Simulation summary

Formula & Symmetry & System & Functional & Remark & Result & experimental value \\
\hline
Pt$_{2}$PdFe & P4/mmm & +1.5% uniaxial strain along [110], other dimensions held & N12 & - & magnetic moment 1.1 μB per atom & - \\
LiNbO2 & P63/mmc & -3% uniaxial strain along [11-20], other dimensions held & r2SCAN+D3(BJ)-ATM & - & lowest optical phonon at the zone centre (negative if imaginary) 76.78 cm⁻¹; mean electronic relative permittivity 8.155; long-wavelength refractive index (mean over directions) 2.856 & - \\
Cu$_{4}$PdAs & F$\bar{4}$3m & - & WC & - & density of states within about 0.2 eV of the Fermi level 0.426 states/eV per atom & - \\
RbScO2 & P4/nmm & at 3 GPa & r2SCAN meta-GGA & without LO-TO splitting & highest zone-center phonon 793 cm⁻¹ & - \\
Ga$_{5}$In$_{3}$P$_{2}$As$_{6}$ & R3m & at 2 GPa & DFT (PBEsol) & - & computed band gap 0.0 eV & - \\
SnSiP2 & I-42d & - & HSE06 hybrid DFT & - & lowest optical phonon at the zone centre (negative if imaginary) 53.89 cm⁻¹ & - \\
Zr$_{3}$HfO$_{8}$ & I$\bar{4}$2m & - & r2SCAN meta-GGA & - & lattice constant a 5.084 Å; lattice constant c 10.44 Å; density 7.137 g/cm³; mean distance to the nearest neighbour 2.067 Å & - \\
Ag2CuZn & P4mm & on the lattice of Ir2CuZn & OFR2 & - & density of states within about 0.2 eV of the Fermi level 0.272 states/eV per atom & - \\
CaInAlGe2 & P3m1 & - & DFT (PBEsol) & - & elastic constant C33 80.42 GPa; elastic constant C44 29.28 GPa; Drude plasma energy (mean over directions) 2.310 eV; Drude plasma energy (along c) 1.833 eV; resistivity times mean free path, ρλ (mean over directions) 58.56 10⁻¹⁶ Ω m²; resistivity times mean free path, ρλ (in the basal plane) 50.46 10⁻¹⁶ Ω m² & - \\
Al$_{3}$Ni$_{2}$Nb & P4/mmm & - & GAM & - & elastic constant C33 213.1 GPa; elastic constant C44 138.3 GPa; Poisson's ratio (Hill average) 0.251; longitudinal speed of sound in a polycrystal 6.848 km/s; transverse speed of sound in a polycrystal 3.950 km/s; elastic Debye temperature 548.4 K & - \\
Mg$_{6}$S$_{2}$Te$_{3}$Se & Cm & - & r2SCAN meta-GGA & - & bulk modulus 44 GPa & - \\
Ti6GaAs2 & P-62m & - & PET-OMat-S (machine-learned potential) & - & formation energy -0.7 eV per atom & - \\
dititanium nitride & P$\bar{3}$m1 & - & r2SCAN+SOC & - & volume 12 Å³ per atom & Ti2N (I41/amd): volume = 12.58 Å³/atom (diffraction) \\
oxygen & P4$_{2}$/mnm & - & mTASK & - & magnetic moment 1.0 μB per atom & - \\
TiIr7 & Fm-3m & - & r2SCAN+rVV10 & - & formation energy -0.4 eV per atom & - \\
ZrSi$_{2}$C$_{3}$ & Imm2 & - & PET-MAD-S 1.6 (machine-learned potential) & - & shear modulus (Hill average) 69.04 GPa; Young's modulus (Hill average) 183.9 GPa; Poisson's ratio (Hill average) 0.331; longitudinal speed of sound in a polycrystal 8.070 km/s; transverse speed of sound in a polycrystal 4.052 km/s; elastic Debye temperature 589.8 K & - \\
AgPt$_{6}$Sb & Fm$\bar{3}$m & - & SG4 & - & formation energy -0.1 eV per atom & - \\
Ga5PAsSb3 & R3m & - & DFT (PBEsol) & - & lowest optical phonon at the zone centre (negative if imaginary) 34.69 cm⁻¹ & - \\
PbSi4C5 & I-4 & - & PET-OMAD-S+D3(BJ) (machine-learned potential) & - & lowest optical phonon at the zone centre (negative if imaginary) 175.7 cm⁻¹; mean lattice thermal conductivity at 300 K 106.0 W/(m K); lattice thermal conductivity across the c axis at 300 K 106.5 W/(m K); lattice thermal conductivity along the c axis at 300 K 104.9 W/(m K); mean lattice thermal conductivity at 300 K with a single isotope of each element 111.8 W/(m K) & - \\
Cd3HgZn2TeSe5 & Cm & - & DFT (PBEsol) & - & formation energy -0.5 eV per atom & - \\
tetragonal Ni$_{3}$Ta & - & -3.6% biaxial strain in the (001) plane & LDA+SOC & - & density of states within about 0.2 eV of the Fermi level 0.370 states/eV per atom; mean Fermi velocity 4.411 10⁵ m/s & - \\
CuNiRh & P4mm & - & SevenNet-0 (machine-learned potential) & without LO-TO splitting & highest zone-center phonon 261 cm⁻¹ & - \\
WMo$_{5}$ & P4/mmm & on the lattice of Ta5W & r2SCAN meta-GGA & - & phonon-limited resistivity at 300 K 11 μΩ cm & - \\
Cr$_{2}$V & I4/mmm & - & BLYP & - & density of states within about 0.2 eV of the Fermi level 0.565 states/eV per atom; mean Fermi velocity 5.209 10⁵ m/s & - \\